| crystal | space group | case | method | remark | total magnetic moment per atom [μ_B/atom] | measured |
|---|---|---|---|---|---|---|
| Pb2FeMoO6 | I4/m | - | WC | - | 0.40 | - |
| Fe<sub>6</sub>IrSi | R-3m, #166 | lattice fixed to that of Fe<sub>6</sub>IrGa | r²SCAN+rVV10 | - | 2.16 | - |
| ScNiNO | Pmmm, #47 | - | HSE | - | 0.00 | - |
| La<sub>2</sub>FeAlO<sub>6</sub> | C2/m, #12 | (001) biaxial strain, ε = +2% | GGA-PBEsol | - | 0.50 | - |
| NbV<sub>2</sub>Sn<sub>6</sub> | C222, #21 | - | SOGGA | - | 0.18 | - |
| K<sub>2</sub>NiPbO<sub>4</sub> | P2/m, #10 | AFM, alternating (100) planes | r²SCAN | - | 0.00 | - |
| Mn<sub>3</sub>Si<sub>2</sub> | R-3m, #166 | - | SCAN+rVV10 | - | 1.04 | - |
| Fe<sub>6</sub>NO | R-3, #148 | - | HSE | - | 2.43 | - |
| Fe<sub>3</sub>Sn | P6<sub>3</sub>/mmc, #194 | +1% [1-100] uniaxial strain, lateral dimensions fixed | HSE | - | 2.10 | Fe3Sn (P63/mmc): net moment = 1.7 μB/atom (at 2 K, by SQUID magnetometry, on a single crystal) |
| CaCrH<sub>6</sub> | R-3, #148 | - | r²SCAN | - | 0.32 | - |
| alpha-MnMoO4-type CrVO<sub>4</sub> | - | P = 3 GPa | GGA-PBEsol | - | 0.50 | - |
| body-centered cubic Ni | - | - | DFT-LDA | - | 0.37 | Ni (bcc, Im-3m): saturation moment per atom = 0.52 μB (film, grown on GaAs(100), thickness up to 3.5 nm) |
| V<sub>4</sub>Fe<sub>7</sub>RhSi<sub>4</sub> | P-43m, #215 | - | MS-PBEl | - | 0.29 | - |
| Ca<sub>6</sub>VSO<sub>7</sub> | F-43m, #216 | - | r²SCAN | - | 0.07 | - |
| MgLa2FeO6 | C2/m | at 6 GPa | PBEsol+U+SOC | - | 0.20 | - |
| CoAl<sub>4</sub>Cu<sub>3</sub> | P3m1, #156 | - | GGA-PBEsol | - | 0.07 | - |
| RuPt<sub>6</sub>Ni | P4/mmm, #123 | - | MS0 | - | 0.21 | - |
| MnRhAgSn | F-43m, #216 | - | GGA-PBEsol | - | 0.99 | - |
| Mn<sub>3</sub>WO<sub>6</sub> | R-3, #148 | -0.5% uniaxial deformation along [11-20] | rSCAN | not the ground state | 1.50 | - |
| Co<sub>5</sub>Pt<sub>4</sub>Ni | Pmmm, #47 | - | HSEsol | - | 1.29 | - |
| CrP<sub>2</sub>Se<sub>6</sub> | R3, #146 | - | DFT-LDA | - | 0.22 | - |
| RbMnCl3 | P4/mbm | spins 120° spiral | DFT-LDA | - | 0.00 | - |
| Co<sub>2</sub>NiAl | P4/mmm, #123 | - | GGA-PBEsol | - | 0.70 | - |
| MnFePtNi<sub>5</sub> | Amm2, #38 | - | HSE | - | 1.43 | - |